Q: What does r²SCAN+rVV10 give for Sr3Al2P4 (Pnnm) (at 600 K)?
A: The median mean free path (MFP) of heat-conducting phonons is 19 nm, the median phonon group velocity (heat-carrying modes) is 2.7 km s⁻¹ and the median lifetime of heat-carrying phonons is 6.6 ps.

Task: estimate the r²SCAN+rVV10 result for BaAg2SnSe2S2 (C2) (at 300 K).
Answer: size of cubic forces relative to harmonic forces in per cent for classical thermal motion 22, percentage share of four-phonon interactions in the scattering of heat-conducting phonons 25 and Wigner coherence term as a percentage of total κ_L 24

Q: What does r²SCAN+rVV10 give for K4CdP2 (R-3m, #166)?
A: The phonon free energy F_ph(50 K) is 22 meV/atom, the phonon free energy F_ph(100 K) is 16 meV/atom, the phonon free energy F_ph(200 K) is -11 meV/atom, the phonon free energy F_ph(298 K) is -49 meV/atom, the phonon free energy F_ph(600 K) is -209 meV/atom and the phonon free energy F_ph(1000 K) is -482 meV/atom.

Task: estimate the r²SCAN+rVV10 and r²SCAN result for MoTeS (R3m, #160).
Answer: mean longitudinal optical phonon energy 25 meV

Task: estimate the DFT (r2SCAN) result for strontium orthosilicate (Fddd, #70).
Answer: c_V(298 K) 0.487 J g⁻¹ K⁻¹

Task: estimate the r²SCAN+rVV10 result for TeSe2 (P2_1, #4).
Answer: phonon free energy F_ph(50 K) 20 meV/atom, phonon free energy F_ph(100 K) 12 meV/atom, phonon free energy F_ph(200 K) -17 meV/atom, phonon free energy F_ph(298 K) -58 meV/atom, phonon free energy F_ph(600 K) -227 meV/atom and phonon free energy F_ph(1000 K) -511 meV/atom

Task: estimate the DFT (r2SCAN) result for alpha-diniobium carbide (Pnma, #62).
Answer: Δa/a (%) per 1% ΔV/V 0.32, per cent change in b-axis length for a unit-cell volume change of 1 per cent 0.34 and percentage lattice strain Δc/c at 1% volume dilatation 0.34

Q: What does DFT (r2SCAN) give for Heusler TbPd2Sn?
A: The T_c (μ* = 0.10, no 4f moments) is 7.1 K and the T_c (μ* = 0.16, no 4f moments) is 5.7 K.

In the lab, SrSiO3 (C2/c) shows a refractive index of 1.637 (at 589 nm, greatest principal value, immersion method).
Task: estimate the hybrid DFT (HSE06) result for pseudowollastonite-type strontium metasilicate.
Answer: electronic contribution to the dielectric constant 2.56, real part of the refractive index 1.60, refractive index anisotropy (Δn) 0.036, below-bandgap Fresnel reflectance 0.053 and electronic part of the polarisability (α_el) 6.09 Å³ per formula unit

Task: estimate the DFT (r2SCAN) result for Sr3Mo2N6 (Imm2, #44).
Answer: largest linear electro-optic coefficient 8.09 pm/V, maximum electro-optic figure of merit n³r 149 pm/V and maximum electro-optic figure of merit n³r/ε (ε along the field) 7.51 pm/V

Task: estimate the r²SCAN+rVV10 result for NaTbSe2 (R-3m, #166) (T/K = 600).
Answer: median mean free path (MFP) of heat-conducting phonons 9.1 nm, median phonon group velocity (heat-carrying modes) 1.8 km s⁻¹ and median lifetime of heat-carrying phonons 5.3 ps

Q: What does r²SCAN+rVV10 give for K4Y3SbSe8 (R-3m, #166) (T/K = 300)?
A: The median mean free path (MFP) of heat-conducting phonons is 14 nm, the median phonon group velocity (heat-carrying modes) is 1.8 km s⁻¹ and the median lifetime of heat-carrying phonons is 7.6 ps.